Calculated properties

Hf3S2Se2Te2, phosphorus substitutional on tellurium (PTe) in a sheet, on 1 of 6 sublattice sites | PBEsol | energy of substitution 0.67 eV
LuN (space group Fm-3m), (110) surface, 10.1 Å film | PET-OMat-S+D3(BJ) (machine-learned potential) | surface energy per unit area 2.89 J/m²
L12 ScIn3 | PBEsol | cell volume per atom 22.1 Å³/atom; vs observed: volume 22.18 Å³/atom (diffraction)
B2 TiRu (space group Pm-3m) | PBEsol | unit-cell edge length a 3.044 Å | D_calc 8.766 g/cm³ | average distance from each atom to its closest neighbor 2.636 Å | average distance from Ru to its 8 nearest neighbors 2.636 Å; vs observed: a = 3.06 Å